Computed values

## TcAl<sub>2</sub> in No. 139, compare: structure
RPBE results
volume calculated with the RPBE functional: 14.81 Å³ per atom
RPBE formation energy: -0.381 eV per atom
largest atomic magnetic moment calculated with the RPBE functional: 0.35 μB

## Ag3NiF6 in P21/c
r2SCAN+U results
density ρ: 6.16 g/cc
energy above the convex hull of competing phases: 15 meV/atom

## CrSiTe<sub>3</sub> in No. 148
r2SCAN+rVV10 results
largest atomic magnetic moment: 3.20 μB
saturation magnetic polarisation J<sub>s</sub>: 0.25 T
ferromagnetic stabilization energy relative to the lowest competing magnetic order: 1 meV per magnetic atom
experiment: ordered moment = 2.86 μB (layered rhombohedral, single crystal, for Cr, 2 K, dc magnetization), saturation moment per atom = 0.6 μB (layered van der Waals honeycomb, single crystal, 2 K, isothermal magnetization)

## KU<sub>4</sub>O<sub>9</sub>(OH)<sub>3</sub> in No. 146
r2SCAN+U results
largest atomic magnetic moment: 0.95 μB
saturation magnetic polarisation J<sub>s</sub>: 0.00 T
ferromagnetic stabilization energy relative to the lowest competing magnetic order: -10.7 meV per magnetic atom